Calculated properties

[HISS] NaO3Cl (space group P213), Sr substituting for Na, 1 in 8: computed max. energy gap near EF = 6.514 eV, computed HOMO-LUMO gap = 0.082 eV, total spin moment per cell = 1 μB, largest single-site spin moment (m_max) = 0.075 μB
[DFT-HSE06] Ti2Nb4CN5 (space group P1), substitutional O on the N site (O_N) (site 1 of 5), 1 out of 15 (remark: doubtful: it includes the strain energy of another functional's geometry): substitution energy = -1.63 eV
[r2SCAN+rVV10] Ag2Cr2O7 (space group P-1), Pb substituting for Ag (5-fold site), 1 in 8: total spin moment per cell = 1 μB, largest single-site spin moment (m_max) = 0.718 μB
[HSE12] magnesium telluride (MgTe) (space group R-3m), 2D slab, thickness 1 layer: computed band gap = 4.01 eV; vs experiment: bulk MgTe (F-43m): band gap 3.5 eV (quoted in the Experimental column of Table 1)
[DFT-PBEsol] CoCu8(001) surface (space group I4/mmm), 3.6 Å thick film: E_vac − EF = 4.79 eV
[LAK] FrAuSe (space group Cmcm): computed max. energy gap near EF = 1.973 eV, computed HOMO-LUMO gap = 1.973 eV
[rev-vdW-DF2] pyrite-type GeN2(001) surface (space group Pa-3), 11.7 Å thick film: E_vac − E_VBM = 5.35 eV
[DFT-PBEsol] In3AsSb2(010) surface (space group Cmc2_1), 9.3 Å thick film (remark: doubtful): E_vac − EF = 4.28 eV
[DFT-r2SCAN] Zn4Se3Te (space group Amm2), substitutional Bi on the Te site (Bi_Te), 1 out of 4: length of lattice vector a = 4.045 Å, b-axis lattice constant = 8.215 Å, unit-cell edge length c = 11.68 Å, mean dopant-site bond length (CN = 4) = 2.628 Å, volumetric strain based on volume per atom = 0.413 %
[DFT-r2SCAN] LaRhPF (space group P4/nmm), neutral antisite La on the Rh sublattice (La_Rh), supercell of 32 atoms: DOS near EF (about ±0.4 eV) = 0.432 states/eV per atom
[MS-PBEl] mercury telluride (HgTe) (space group F-43m), substitutional Co on the Hg site (Co_Hg), 1 out of 16 (remark: doubtful: it includes the strain energy of another functional's geometry): substitution energy = 0.49 eV
[DFT-HSE06] In4GaB2As7 (space group Imm2), substitutional Hg on the In site (Hg_In) (site 2 of 2), 1 out of 8: computed HOMO-LUMO gap = 0.000 eV
[PET-OMat-S (machine-learned potential)] PdSn6Bi2 (space group P31m), Cd substituting for Bi, 1 in 6: substitution energy = -0.13 eV
[SCAN+rVV10] YSc2ZrSb2(100) surface (space group I4mm), 6.2 Å thick film: DOS near EF (about ±0.2 eV) = 1.003 states/eV per atom
[DFT-r2SCAN] Ta6FeIr (space group Pm-3): mean atomic volume = 16.6 Å³ per atom
[rVV10] tungstenite (tungsten disulfide) (space group P6_3/mmc), substitutional Mn on the W site (Mn_W), 1 out of 8: total spin moment per cell = 1 μB, largest single-site spin moment (m_max) = 1.139 μB